* MgNaScSe3 (01-18) surface [R3m, rhombohedral]: r²SCAN surface formation energy 0.50 J m-2
* Ta2OsIr3Zn2 [P42/nnm]: r²SCAN V/N 14.8 Å^3/atom
* Ag3BaSe3 [Cmcm, orthorhombic]: r2SCAN, from the optical spectrum ω_p,intra 2.26 eV
* Au7InGa3Rh3O14 [P63]: r2SCAN, from the elastic constants v_L (polycrystal) 4.83 km s⁻¹, polycrystalline transverse sound velocity 2.24 km s⁻¹, θ_D from the elastic constants C_ij 315 K
* trigonal dititanium carbide [R-3m, rhombohedral], spin-orbit: if heavy: linear response in r2SCAN electron-phonon coupling constant λ 0.40
* erbium borate [R-3c, rhombohedral]: r²SCAN formation energy -3.39 eV/atom
* disodium ditungstate [Pnma, orthorhombic]: r²SCAN V/N 12.7 Å^3/atom [experiment: Na2W2O7 (Cmce): volume 14.36 Å³/atom (diffraction)]
* Ba4Mn2O7 [Cmce, orthorhombic], temperature: 300: r²SCAN four-phonon scattering rate of heat-carrying phonons normalized to their total rate at 300 K (Boltzmann equation, r2SCAN functional) 4.3 %, r2SCAN BTE mean free path Λ_50 at 50% thermal conductivity accumulation at 300 K 61.5 nm
* CuScTe2 [P3m1, trigonal]: r2SCAN+rVV10 formation energy -0.89 eV/atom
* C16PSi15 (110) surface [I-43m, cubic]: r²SCAN surface formation energy 2.90 J m-2
* Ca3PbS4 [I4/mmm, tetragonal], carriers: both: HSE06 smallest vertical energy difference, up to 5 eV, between the electron band and the next band near the conduction band edge in HSE06 1.27 eV, hole mass m_h along the lowest-mass direction with the HSE06 hybrid functional 0.12 m₀, valence-band DOS effective mass m_d* from HSE06 0.78 m₀, assured DOS mass m_d* for holes from HSE06 0.78 m₀, valence-band N_v*K* at the HSE06 level 8.8, assured hole complexity factor calculated with the HSE06 hybrid functional 8.8
* O6SiZn4 [P3, trigonal], carriers: electrons: a thermal average over PBEsol's bands (fitted to HSE06's) electron conductivity effective mass (HSE06) 0.354 m₀
* TiMoRe2 [Fm-3m]: r²SCAN formation energy -0.34 eV/atom
* Al10Li5N20Nb3V2 [P2_1, monoclinic]: r²SCAN ε_inf 5.54, frequency of the lowest Γ-point optical mode 49 1/cm, maximum zone-center phonon frequency with LO-TO splitting 926 1/cm
* Al17Ga3Mo4 [C2, monoclinic]: PBEsol formation energy -0.23 eV/atom
* scheelite lithium yttrium fluoride: HSE06 phonon thermal conductivity in the direction of highest conductivity at 300 K from HSE06 Boltzmann transport calculations 6.21 W/m-K
* PtGa2V2Te7 [R3m], temperature: 300: Boltzmann equation in r2SCAN+D4 (remark: without scattering by spins) BTE-calculated mean phonon thermal conductivity κ_ph at 300 K using the r²SCAN functional 9.80 W/m-K
* As2Ca6Se3 [C2/m, monoclinic]: r2SCAN+rVV10 magnetization M 0.00 μ_B/atom
* AlC2V3 (10-12) surface [P6_3/mmc, hexagonal]: r²SCAN surface formation energy 2.46 J m-2
* AsBiOSr4 [I4mm, tetragonal]: strained cells' stresses (r2SCAN+rVV10) longitudinal modulus used as AMSET input 85 GPa
* CGa2Mo2 (10-10) surface [P6_3/mmc, hexagonal]: r²SCAN surface formation energy 1.59 J m-2
* SrLaZrTaO4N2 [P21]: HSE06 (remark: without LO-TO splitting) highest phonon wavenumber at q = 0 (without LO–TO splitting) 904 1/cm
* GaInNi2 [Pmm2, orthorhombic], treated as non-magnetic: r²SCAN V/N 15.4 Å^3/atom
* GePaRe2 [Fm-3m, cubic]: r2SCAN, intrinsic part, bands filled at 300 K r2SCAN SHC 10 ħ/e S/cm, r²SCAN intrinsic SHC for a spin current polarized along its flow direction 0 ħ/e S/cm